Computed values

MnFePtCo (space group P4mm), -3% uniaxial strain along [001]; CHGNet 0.3.0 (machine-learned potential); volume 13.1 Å³/atom
CaZn₂Sb₂ (space group P-3m1), at 0.5 GPa; PBE; density of states within about 0.2 eV of the Fermi level 0.040 states/eV per atom
KO₃Br (space group R3m), +3% shear strain between [0001] and [11-20]; PBEsol; computed band gap 3.48 eV
InGa₂AlS₆ (space group R3); PET-MAD-S 1.6 (machine-learned potential); formation energy -0.81 eV/atom
strontiofluorite (strontium fluoride), +0.5% biaxial strain in the (110) plane; PBEsol; static dielectric constant 7.5 [observed: unstrained SrF2 (Fm-3m): static permittivity 6.45 (single crystal, 300 K, at 8.5 GHz)]
K₃TaNb₂O₉ (space group Cmmm), +0.5% uniaxial strain along [010]; PBEsol; longest distance from Nb to its first shell of neighbours 1.997 Å; mean transverse strain -0.128 %
2H-ScCuO2 (space group P63/mmc), +2.4% biaxial strain in the (10-10) plane; rigid-ion Morse (force field); volume 13.1 Å³/atom [observed: unstrained ScCuO2 (P63/mmc): volume 12.79 Å³/atom (300 K, diffraction)]
Sn₂GeSiO₈ (space group C2), -1.5% biaxial strain in the (001) plane; PBEsol; volume 15.4 Å³/atom
TaNbAl6 (space group Cmmm); WC; lowest optical phonon at the zone centre (negative if imaginary) 145.1 cm⁻¹
Sr2NCl (space group R-3m), +2% biaxial strain in the (0001) plane, other dimensions held; CHGNet 0.3.0+D3(BJ) (machine-learned potential); lowest optical phonon at the zone centre (negative if imaginary) 78.60 cm⁻¹
Zn₂PI (space group R3m), at 1 GPa; PBEsol; computed smallest direct gap 0.823 eV
Cd₂ZnSSe₂ (space group Cm); Stillinger-Weber (force field); volume 24.9 Å³/atom